Calculated properties

Task: estimate the r2SCAN+D4 result for brucite (Mg(OH)2).
Answer: cell parameter a 3.135 Å and unit-cell parameter c 4.632 Å
Experiment gives it a = 3.147, c = 4.769 Å (brucite).

Q: What does r2SCANh give for K3Nb2AsSe11 (Cc, monoclinic)?
A: The cell parameter a is 15.061 Å, the lattice constant b is 13.175 Å, the unit-cell parameter c is 10.051 Å and the β angle is 100.12 °.

Q: What does vdW-DF-cx give for Gd5Si3 (P6_3/mcm, hexagonal)?
A: The cell parameter a is 8.509 Å and the unit-cell parameter c is 6.297 Å.
Measurements on it find a = 8.513, c = 6.421 Å (diffraction).

Q: What does RPBE give for K2FeGe3Se8 (P2_1, monoclinic) (remark: it relaxed far from the starting structure)?
A: The cell parameter a is 7.726 Å, the lattice constant b is 13.906 Å, the unit-cell parameter c is 18.322 Å and the β angle is 97.31 °.

Task: estimate the r2SCAN0 result for Th2Se5 (Pbcn, orthorhombic).
Answer: cell parameter a 8.005 Å, lattice constant b 10.654 Å and unit-cell parameter c 8.049 Å
As measured, Th2Se5 (Pbcn) has a = 7.922, b = 10.716, c = 7.938 Å (diffraction, on the paper's own axes).

Q: What does vdW-DF3-opt2 give for zinc-blende GaN (F-43m)?
A: The cell parameter a is 4.526 Å.
In the lab, it shows a = 4.5 Å (zincblende, 298 K).

Q: What does revTPSS give for ZnS2 (Pa-3, cubic)?
A: The cell parameter a is 5.943 Å.
In the lab, it shows a = 5.954 Å (pyrite, synthesized under high pressure).

Q: What does PBE0 give for Co3Al2Si3O12 garnet?
A: The cell parameter a is 11.448 Å.
In experiments on Co3Al2Si3O12 (Ia-3d), a = 11.459 Å (diffraction).